Simulation summary

Y3CuS2 (space group Immm); DFT-r2SCAN; log moment slope with log volume: 3.47; hydrostatic bulk modulus: 82.5 GPa
orthorhombic Ni4FeY (space group Cmmm, #65); DFT-r2SCAN; log moment slope with log volume: 0.68; hydrostatic bulk modulus: 154 GPa
orthorhombic Cu6La5 (space group Cmmm, #65); DFT-r2SCAN; log moment slope with log volume: 1.18; hydrostatic bulk modulus: 49.3 GPa
TiMn12 (space group P-4m2); DFT-r2SCAN; log moment slope with log volume: 0.84; hydrostatic bulk modulus: 67.6 GPa
monoclinic IrNiCr (space group P2_1/m, #11); DFT-r2SCAN; log moment slope with log volume: 3.20; hydrostatic bulk modulus: 216 GPa
orthorhombic monostrontium ruthenate (space group C222_1, #20); DFT-r2SCAN; log moment slope with log volume: 3.56; hydrostatic bulk modulus: 116 GPa; vs measured: SrRuO3 (Pnma): bulk modulus 171.5 GPa (polycrystal, speeds of sound)
Mn6Ga5Al (space group Cmmm); DFT-r2SCAN; log moment slope with log volume: 0.79; hydrostatic bulk modulus: 99.2 GPa
monoclinic cupric selenite (space group P2_1/c, #14); DFT-r2SCAN; log moment slope with log volume: 0.02; hydrostatic bulk modulus: 44.3 GPa
monoclinic RuMn4Cr (space group C2, #5); DFT-r2SCAN; log moment slope with log volume: 0.96; hydrostatic bulk modulus: 98.9 GPa
monoclinic AlPd8V2 (space group C2/m, #12); DFT-r2SCAN; log moment slope with log volume: 1.55; hydrostatic bulk modulus: 174 GPa
rhombohedral GaInMnS4 (space group R3m, #160); r2SCAN+rVV10; log moment slope with log volume: 0.10; hydrostatic bulk modulus: 48.0 GPa
tetragonal MnVYSi2 (space group I-4m2, #119); DFT-r2SCAN; log moment slope with log volume: 1.65; hydrostatic bulk modulus: 99.7 GPa
hexagonal Mn12Y2P7 (space group P-6, #174); DFT-r2SCAN; log moment slope with log volume: 1.26; hydrostatic bulk modulus: 88.3 GPa
cubic Fe2Bi2O7 (space group Fd-3m, #227); r2SCAN+U; log moment slope with log volume: 0.31; hydrostatic bulk modulus: 172 GPa
Nb2MnCo3 (space group P63/mmc); DFT-r2SCAN; log moment slope with log volume: 2.85; hydrostatic bulk modulus: 157 GPa
Nb8Mn (space group I4/mmm); DFT-r2SCAN; log moment slope with log volume: 2.12; hydrostatic bulk modulus: 152 GPa